Calculated properties

Mo2TiCrN4 (Imma); HSE (remark: doubtful); maximum site-projected spin moment: 2.755 μ_B
PdO2F5 (P1), +2.4% uniaxial strain along [001]; r²SCAN+D3(BJ); volume: 12.3 Å³/atom
EuNi2In2 (C2/m); TASK; density of states within about 0.2 eV of the Fermi energy: 0.928 states/eV per atom; degree of spin polarisation around EF: 43.60 %; maximum site-projected spin moment: 6.542 μ_B
CrB-type MnB, +1.6% (010) biaxial strain; HISS; net spin moment: 1.38 μB/atom [measured: unstrained MnB (Cmcm): saturation moment per atom = 0.77 μB (10 K, vibrating-sample magnetometry)]
Bi4Hg2Ba (Cmmm); rMS-RPBEl (remark: doubtful); density of states within about 0.2 eV of the Fermi energy: 0.460 states/eV per atom
Na4SO5 (I4); MACE-MPA-0 (machine-learned potential) (remark: doubtful: the cell is unstable against strain in DFT); elastic modulus C11: 31.31 GPa; elastic modulus C12: 54.09 GPa; elastic modulus C13: 29.33 GPa; elastic modulus C33: 78.15 GPa; elastic modulus C44: 39.54 GPa
CH4N2Se (P-42_1m); r²SCAN+D3(BJ) (remark: doubtful); CBM effective mass: 1.83 m0
Al4Ni3Rh (P4/mmm); AM05; computed bandgap energy: 0.00 eV
MnZr3Sc3Sb2 (P-62m); PET-OMat-S (machine-learned potential); E_f: -0.54 eV/atom
SnAgFrCl2F4 (C2), +0.8% (001) biaxial strain; GGA-PBEsol; energy relative to the unstrained structure: 0.289 meV/atom; direction-averaged in-plane stress σip (positive for tension): 0.228 GPa
NbRh5 (Cmmm), -2.4% biaxial strain in the (010) plane; r²SCAN; first-shell Nb bond distance (max.): 2.747 Å; strain perpendicular to the (010) plane: 2.364 %
AuPd3Fe2 (P4/mmm), alternating spin-up and spin-down (100) planes; OFR2; density of states within about 0.4 eV of the Fermi energy: 0.801 states/eV per atom; maximum site-projected spin moment: 3.089 μ_B